Simulation summary

- Sc2Ge2Se2S3 (P3m1), ε_biax = -1% in the (0001) plane: LDA computed band gap 0.76 eV
- L12 Pd3Au, (110) in-plane biaxial strain of +2%, no out-of-plane cell relaxation: PBEsol density of electronic states g(E) within roughly 0.2 eV on either side of the Fermi level 1.306 states/eV per atom, energy difference ΔE with respect to the unstrained lattice 15.63 meV/atom, mean biaxial stress (tension positive) 7.651 GPa
- Sn2Si4C5Ge (Cm): rev-vdW-DF2 enthalpy of formation 0.36 eV/atom
- RuBC (P-6m2): PBE enthalpy of formation 0.52 eV/atom
- 1T-HfS2: MS2 computed minimum direct band gap 2.014 eV
- PbSn3O4 (Cm): PBE effective mass of electrons 0.28 m₀
- BiFeO3 (Pm-3m): PBE net magnetic moment μ 0.54 μ_B/atom; vs experimental value: BiFeO3 (perovskite): saturation moment per atom 0.01 μB (in a saturating field, 5 K, weak ferromagnetism of canted antiferromagnet, epitaxial film, SQUID magnetometry)
- InScO3 (C2/m): MACE-MPA-0 (machine-learned potential) softest optical mode frequency at q = 0 (negative if unstable) 46.31 cm⁻¹
- LiDyPd4 (F-43m), ε_biax = -1.5% in the (001) plane: PET-OMat-S (machine-learned potential) mean atomic volume 17.7 A^3/atom
- InB2N2P (P3m1): PBEsol (remark: doubtful: the cell is unstable against strain in DFT) stiffness matrix element C11 95.34 GPa, stiffness matrix element C12 275.4 GPa, stiffness matrix element C13 101.3 GPa, stiffness matrix element C33 447.2 GPa, stiffness matrix element C44 74.46 GPa
- Ge2ZrTiO6 (I4mm): LDA mean atomic volume 12.7 A^3/atom
- ZrO2 (Pca21), +1.2% uniaxial strain along [100]: HSE06@PBE computed band gap 5.89 eV; vs experimental value: unstrained ZrO2 (P21/c): band gap 5.5 eV
- TiVGe4 (F222), ε_biax = -0.8% in the (001) plane: PBEsol density of electronic states g(E) within roughly 0.2 eV on either side of the Fermi level 0.404 states/eV per atom, mean biaxial stress (tension positive) -2.013 GPa
- Ti2WMoSi4 (Pm), ε_biax = +1% in the (001) plane: LDA computed band gap 0.00 eV
- GeSb2Te4 (R3m): r2SCAN+rVV10 lattice parameter a 4.241 Å, lattice parameter c 42.03 Å, calculated density 6.289 g/cm^3, average distance from each atom to its closest neighbor 2.964 Å; vs experimental value: GeSb2Te4 (stable, layered, R-3m): density 6.467 g/cm³ (calculated from lattice parameters)
- PI3 (R-3), -0.5% uniaxial strain along [1-100]: r2SCAN+D3(BJ) lattice parameter a 7.089 Å, lattice parameter c 21.70 Å, calculated density 4.329 g/cm^3, average distance from each atom to its closest neighbor 2.489 Å, minimum first-shell coordination distance d_min of P 2.489 Å, longest P–X distance (X = first-shell neighbor) 2.490 Å; vs experimental value: unstrained PI3 (hexagonal, P63): density 4.18 g/cm³ (X-ray density)
- AlBP2 (P-4m2): rSCAN mean atomic volume 15.8 A^3/atom
- TiZrC2 (P4/mmm): r2SCAN stiffness matrix element C33 492.9 GPa, stiffness matrix element C44 172.4 GPa, polycrystalline Poisson's ratio ν (Hill average) 0.203, polycrystalline longitudinal sound velocity 9.042 km/s, vt (polycrystal) 5.519 km/s, Debye temperature from elastic wave velocities 798.9 K
- Ag5AsBr2 (R-3m), at p = 0.5 GPa: r2SCAN density of electronic states g(E) within roughly 0.2 eV on either side of the Fermi level 0.169 states/eV per atom
- TaNb2C3 (P2/m): PET-OMat-S (machine-learned potential) (remark: without LO-TO splitting) highest-frequency Γ mode without LO–TO splitting 616 cm⁻¹
- polar orthorhombic HfO2 (Pca21), uniaxial strain ε = -0.5% along [100]: PBE energy difference ΔE with respect to the unstrained lattice 0.306 meV/atom, uniaxial stress (+ tensile, − compressive) -1.511 GPa
- gamma-InSe (R3m), +0.8% uniaxial strain along [11-20]: PBE+D3(BJ) energy difference ΔE with respect to the unstrained lattice 0.305 meV/atom, uniaxial stress (+ tensile, − compressive) 0.414 GPa
- Sn3CuO4 (P4mm), ε_biax = -1.6% in the (100) plane: LDA (remark: doubtful: the run may have ended in a false, metastable or unconverged electronic or spin state) net magnetic moment μ 0.04 μ_B/atom
- YCu2Ge2 (I4/mmm): LDA enthalpy of formation -0.58 eV/atom
- B2 MgAg: vdW-DF-C09 mean atomic volume 17.8 A^3/atom; vs experimental value: volume 18.16 Å³/atom (diffraction)
- 1T-TiSe2, at p = 4.5 GPa: optB88-vdW (remark: without LO-TO splitting) highest-frequency Γ mode without LO–TO splitting 309 cm⁻¹
- GeSiO4 (C2): PBE+D3 mean atomic volume 15.1 A^3/atom
- GeSiN2O (P21): PBE minimum first-shell coordination distance d_min of Si 1.641 Å, longest Si–X distance (X = first-shell neighbor) 1.746 Å
- α-quartz SiO2: MS2 (remark: doubtful: it includes the strain energy of another functional's geometry) enthalpy of formation -2.69 eV/atom; vs experimental value: formation enthalpy -910.9 kJ/mol (298 K, Kubaschewski thermochemical tables)
- Ca3ZnS4 (Pm-3m): r2SCAN enthalpy of formation -1.92 eV/atom
- ScTaV2Re2 (Imm2): r2SCAN density of electronic states g(E) within roughly 0.2 eV on either side of the Fermi level 0.404 states/eV per atom
- WReSe2Te2 (P3m1): PBEsol density of electronic states g(E) within roughly 0.2 eV on either side of the Fermi level 0.582 states/eV per atom, near-EF spin polarization 30.81 %, largest local spin magnetic moment μ_spin 0.484 Bohr magnetons